Calculated properties

Formula & Symmetry & System & Functional & Remark & Result & experiment \\
\hline
half-Heusler PtHfGe & - & [001] axis strained by +3.6%, remaining dimensions unchanged & mTASK & - & theoretical bandgap energy 1.37 eV & - \\
Cu$_{2}$BeCl$_{4}$ & I$\bar{4}$2m & pressurized to 16 GPa & HSE06 hybrid DFT & - & theoretical minimum vertical band gap 4.541 eV & - \\
Cr2Se3 & R-3c & - & PET-OMat-S (machine-learned potential) & - & lowest optical phonon frequency at Γ (imaginary shown as negative) 100.8 1/cm & - \\
Au$_{4}$Ti & I4/m & - & DFT-LDA & - & atomic volume 16.3 Å3/atom & - \\
NaRa2O6Br & Fm-3m & - & HSE06 hybrid DFT & - & atomic volume 14.5 Å3/atom & - \\
CuSiO$_{3}$ & Pmma & (001) in-plane biaxial strain of +1% & HSE06+D3(BJ) & not the ground state & atomic volume 11.3 Å3/atom & unstrained CuSiO3 (R-3): volume 15.50 Å³/atom (diffraction) \\
BiTlS$_{2}$ & R3m & keeping the TlBiSe$_{2}$ lattice & BEEF-vdW & without LO-TO splitting & highest-frequency Γ mode without LO–TO splitting 216 1/cm & - \\
Zn$_{2}$PdZr$_{3}$ & P4mm & - & r2SCAN meta-GGA & - & product of resistivity and electron mean free path along the c direction 38.06 10⁻¹⁶ Ω m² & - \\
Ga2AlNAs2 & Cm & - & PET-OMat-S (machine-learned potential) & - & atomic volume 18.8 Å3/atom & - \\
cubic CdTe & - & +0.75% [110]/[001] shear strain & HSE06 hybrid DFT & - & theoretical bandgap energy 1.50 eV & unstrained CdTe (F-43m): band gap 1.45 eV (bulk) \\
ZnZr$_{2}$ & I4/mmm & - & HSE06 hybrid DFT & - & ΔE$_{f}$ -0.20 eV per atom & - \\
Al$_{3}$In$_{2}$P$_{2}$Sb$_{3}$ & R3m & - & GGA-PBEsol & - & ΔE$_{f}$ -0.15 eV per atom & - \\
MgSn3O4 & Amm2 & - & DFT-LDA & - & harmonic mean of the directional hole effective masses 0.824 m_0 & - \\
CaBaB$_{2}$O$_{5}$ & C2 & - & sX-LDA & - & theoretical minimum vertical band gap 6.088 eV & - \\
VNbFeO$_{6}$ & P1 & - & SevenNet-l3i5 (machine-learned potential) & doubtful: it relaxed to a cell whose proportions differ from the given one's by over 8% & lowest optical phonon frequency at Γ (imaginary shown as negative) 98.88 1/cm & - \\
SnV$_{2}$ & I4/mmm & (100) in-plane biaxial strain of -2% & r2SCAN meta-GGA & - & lowest optical phonon frequency at Γ (imaginary shown as negative) 188.9 1/cm & - \\
BaMgAlSn2 & I-4m2 & +1.5% shear strain between [001] and [100] & HSE06 hybrid DFT & without LO-TO splitting & highest-frequency Γ mode without LO–TO splitting 245 1/cm & - \\
CdZn3SeTeS2 & Pmm2 & - & GGA-PBEsol & - & theoretical bandgap energy 0.77 eV & - \\
NaKPH & P3m1 & - & HISS & - & theoretical bandgap energy 2.17 eV & - \\
Ti$_{2}$ZrHfP$_{2}$ & I4mm & - & GGA-PBEsol & - & lowest optical phonon frequency at Γ (imaginary shown as negative) 127.8 1/cm & - \\
ZrO2 & P42/nmc & +2% uniaxial strain along [001], other dimensions held & PET-MAD-S 1.6+D3(BJ) (machine-learned potential) & - & energy relative to the unstrained structure 4.044 meV/atom; uniaxial stress (tension positive) 5.580 GPa & - \\
SnAuMg$_{4}$ & I422 & - & GGA-PBEsol & - & ΔE$_{f}$ -0.23 eV per atom & - \\
ScCsGeBr$_{6}$ & P312 & +4.5% [11$\bar{2}$0]/[0001] shear strain & r2SCAN+D3(BJ) & - & energy relative to the unstrained structure 1.389 meV/atom; shear stress τ 0.246 GPa & - \\
V2Os & P-3m1 & - & r2SCAN meta-GGA & - & lowest optical phonon frequency at Γ (imaginary shown as negative) 164.4 1/cm & - \\